{"compound": "Ti3Ru2Al3", "space_group": "Pmm2, #25", "system": "under uniaxial strain of +1.6% in the [100] direction, other dimensions fixed", "method": "r2SCAN", "DOS near EF (about ±0.2 eV) [states/eV per atom]": 0.597, "spin polarization ratio near the Fermi energy [%]": 1.46, "maximum local spin moment [μ_B]": 0.856}
{"compound": "high quartz (SiO2)", "system": "+1.2% strain applied along the [1-100] axis", "measured": "unstrained SiO2 (P42/mnm): optical gap 8.75 eV (single crystal, 290 K, optical absorption threshold)", "method": "HSE06@PBE", "calculated direct gap Eg,dir [eV]": 7.581}
{"compound": "CuAu2TeS3I", "space_group": "Cm, #8", "system": "lattice parameters set to CuAg2TeS3I values", "method": "PBE", "average nearest-neighbor distance [Å]": 2.382, "average distance from the Au site to its 6 nearest neighbors [Å]": 2.904}
{"compound": "wurtzite GaP", "measured": "GaP (F-43m): Poisson's ratio 0.305 (298 K), longitudinal speed of sound 6.32 km/s (298 K), transverse speed of sound 3.75 km/s; GaP (zincblende, F-43m): Knoop hardness 9.45 GPa", "method": "LDA", "c33 [GPa]": 200.6, "c44 [GPa]": 45.29, "Hill-averaged Poisson ratio": 0.242, "estimated Vickers hardness (empirical correlation) [GPa]": 8.423, "isotropic aggregate VP [km/s]": 6.218, "polycrystalline shear wave velocity [km/s]": 3.626}
{"compound": "paraelectric LiNbO3", "measured": "LiNbO3 (rhombohedral, R3c): formation enthalpy -1342 kJ/mol (powder, 298 K, oxide melt solution calorimetry with thermochemical cycle)", "method": "LDA", "remark": "doubtful: it includes the strain energy of another functional's geometry", "ΔHf [eV/atom]": -2.89}
{"compound": "rorisite (CaFCl)", "system": "+2.4% (100) biaxial strain", "method": "r2SCAN", "calculated bandgap energy [eV]": 6.28}
{"compound": "PbCl2", "system": "sheet", "method": "SCAN", "average two-dimensional elastic modulus E2D [N/m]": 9.84}
{"compound": "ordered Ga0.5Al0.5Bi", "space_group": "P-4m2, #115", "method": "MACE-MPA-0 (machine-learned potential)", "lowest optical phonon frequency at Γ (imaginary shown as negative) [cm^-1]": 51.96}
{"compound": "YLu2ScO6", "space_group": "R3, #146", "system": "-0.5% (11-20) biaxial strain", "method": "optB88-vdW", "calculated bandgap energy [eV]": 4.14}
{"compound": "WNbMo2", "space_group": "Imm2, #44", "method": "RPBE", "calculated bandgap energy [eV]": 0.00}
{"compound": "B2S2Te", "space_group": "I4_1md, #109", "system": "at a pressure of 3 GPa", "method": "PBEsol", "harmonic mean of the directional hole effective masses [m₀]": 0.415}
{"compound": "PbTi2SnO6", "space_group": "P4/mmm, #123", "system": "at a pressure of 6 GPa", "method": "SevenNet-l3i5 (machine-learned potential)", "lowest optical phonon frequency at Γ (imaginary shown as negative) [cm^-1]": -162.6}
{"compound": "KVSO6", "space_group": "P2_12_12_1, #19", "system": "shear strain of +3.6% between the [100] and [010] directions", "method": "LDA", "harmonic mean of the directional hole effective masses [m₀]": 5.482, "ΔE vs. the undeformed cell [meV per atom]": 0.820, "shearing stress (τ) [GPa]": 0.554}
{"compound": "ordered GaP0.5As0.5", "space_group": "Cm, #8", "system": "+0.8% strain applied along the [001] axis", "measured": "unstrained GaP0.5As0.5 (alloy, F-43m): band gap 2.0 eV (300 K)", "method": "HSE06@PBE", "calculated bandgap energy [eV]": 1.71}
{"compound": "ZrHfCN", "space_group": "R3m, #160", "system": "lattice parameters set to ZrTaCN values", "method": "LAK", "DOS near EF (about ±0.2 eV) [states/eV per atom]": 0.219, "average Fermi velocity [10⁵ m/s]": 9.063}
{"compound": "SrAl2ZrO6", "space_group": "R32", "system": "at 12 GPa", "method": "CHGNet 0.3.0 (machine-learned potential)", "cell volume per atom [Å³/atom]": 9.9}
{"compound": "ZrTe2", "space_group": "P-3m1, #164", "method": "rev-vdW-DF2", "remark": "without LO-TO splitting", "highest-frequency Γ mode without LO–TO splitting [cm^-1]": 211}
{"compound": "Ni3Sn3In", "space_group": "Cm, #8", "method": "SevenNet-0 (machine-learned potential)", "lowest optical phonon frequency at Γ (imaginary shown as negative) [cm^-1]": 64.85}
{"compound": "wurtzite AlN", "space_group": "P6_3mc, #186", "system": "-2.4% (0001) biaxial strain", "measured": "AlN (F-43m): highest zone-centre phonon 646 cm⁻¹ (film, infrared spectroscopic ellipsometry)", "method": "PBEsol+D3(BJ)", "remark": "without LO-TO splitting", "highest-frequency Γ mode without LO–TO splitting [cm^-1]": 752}
{"compound": "KAlTi2O6", "space_group": "Amm2, #38", "system": "lattice parameters set to KAlZr2O6 values", "method": "PBEsol", "electron effective mass [m₀]": 2.06}
{"compound": "Cd4Se2STe", "space_group": "Pmm2, #25", "system": "+1.5% strain applied along the [100] axis", "method": "PET-OMAD-S (machine-learned potential)", "ΔE vs. the undeformed cell [meV per atom]": 0.911, "uniaxial stress (+ tensile, − compressive) [GPa]": 0.671}
{"compound": "LiTaSe3", "space_group": "R-3c, #167", "method": "PET-OMAD-S (machine-learned potential)", "lowest optical phonon frequency at Γ (imaginary shown as negative) [cm^-1]": -183.6}
{"compound": "AuInCo4Se8", "space_group": "F-43m, #216", "method": "MACE-MPA-0 (machine-learned potential)", "modulus of rigidity (Hill average) [GPa]": 26.79, "E_VRH [GPa]": 72.28, "c11 [GPa]": 105.4, "c12 [GPa]": 66.97, "c44 [GPa]": 33.45}
{"compound": "CaCu5-type LaCo5", "system": "-1% (0001) biaxial strain", "method": "PBE", "strain along the (0001) plane normal [%]": 0.985}